Formula & Space group & System & Theory & Remark & net spin moment [μ_B/atom] & observed \\
\hline
inverse Heusler Mn$_2$CoSi & - & - & DFT-LDA & - & 0.75 & - \\
rhombohedral SrRhF$_6$ & #148 & on the lattice of CaRhF6 & DFT (PBEsol) & - & 0.12 & - \\
rhombohedral CaMnF$_6$ & #148 & - & WC & - & 0.38 & - \\
orthorhombic Co$_2$ZnPb & #71 & - & HSE06 hybrid DFT & doubtful: this method may have relaxed the cell to another structure than the given one & 0.98 & - \\
cubic Mn$_2$FeGa & #216 & -3% biaxial strain in the (001) plane, other dimensions held & DFT (PBEsol) & doubtful & 0.28 & unstrained Mn2FeGa (tetragonal Heusler (D0_22-type), I4/mmm): saturation moment per atom = 0.1775 μB (5 K, magnetometry) \\
trigonal Mn$_2$RuC$_6$N$_6$ & #162 & - & WC & not the ground state & 0.67 & - \\
rhombohedral SrRhCl$_6$ & #166 & - & AM05+SOC & - & 0.12 & - \\
cubic NiCuIn & #216 & on the lattice of NiAuIn & WC & - & 0.00 & - \\
tetragonal Co$_2$PtNi & #139 & -1% biaxial strain in the (100) plane & AM05 & - & 1.15 & - \\
MnRu3Ga2 & P-3m1 & - & r2SCAN+rVV10 & - & 0.40 & - \\
orthorhombic Li$_3$RhO$_4$ & #65 & - & revPBE0 & - & 0.00 & - \\
CoNi2Pt3Cu6 & C2/m & - & DFT (PBEsol) & - & 0.20 & - \\
cubic FePd$_7$ & #225 & - & r2SCAN meta-GGA & - & 0.75 & - \\
orthorhombic HfAgNiCu & #47 & on the lattice of HfRhNiCu & MS-PBEl & - & 0.00 & - \\
ScMnAsO & P4/nmm & -0.5% biaxial strain in the (001) plane & r2SCAN meta-GGA & - & 0.94 & - \\
MoPt2Se4Te2 & P-3m1 & - & rVV10 & - & 0.27 & - \\
Sr8Co3Ru & Pm-3m & - & DFT-LDA & doubtful & 0.16 & - \\
orthorhombic CuCrO$_2$ & #63 & at 3 GPa & DFT-LDA & - & 0.00 & - \\
tetragonal MnSi$_2$ & #123 & - & r2SCAN+SOC & - & 0.26 & - \\
tetragonal AgCoPd$_2$As$_2$ & #115 & on the lattice of RhCoPd2As2 & DFT (PBEsol) & - & 0.13 & - \\
MgHg2MnTe4 & P-4m2 & - & r2SCAN+SOC & not the ground state & 0.62 & - \\
CsCl-type CoSi & #221 & -0.75% biaxial strain in the (001) plane & rSCAN & - & 0.45 & - \\
SrCo2In2 & I4/mmm & on the lattice of SrIr2In2 & BEEF-vdW & - & 0.45 & - \\
trigonal Nb$_2$Fe & #164 & on the lattice of Nb2Ru & SCAN+rVV10 & - & 0.41 & - \\
rhombohedral MnMo$_3$S$_8$ & #166 & - & TM & - & 0.16 & - \\
monoclinic Ni$_2$AuZn & #12 & - & r2SCAN meta-GGA & - & 0.18 & - \\
hexagonal TiAlGe & #189 & - & rSCAN & - & 0.19 & - \\
full-Heusler MnFe$_2$Si & - & +1.6% biaxial strain in the (110) plane, other dimensions held & WC & - & 0.75 & unstrained MnFe2Si (L2_1, Fm-3m): saturation moment per atom = 0.6 μB (5 K, bulk, prepared at 900 C) \\
hexagonal TiBiS$_2$ & #187 & - & AM05+SOC & - & 0.12 & - \\
Mn2FeAl & P4/mmm & on the lattice of Mn2FeGa & HISS & doubtful: it relaxed to a cell whose proportions differ from the given one's by over 8% & 2.75 & - \\
tetragonal CeAgO & #129 & - & PBEsol+U & - & 0.31 & - \\
NiSbO2 & C2221 & - & r2SCAN meta-GGA & - & 0.26 & - \\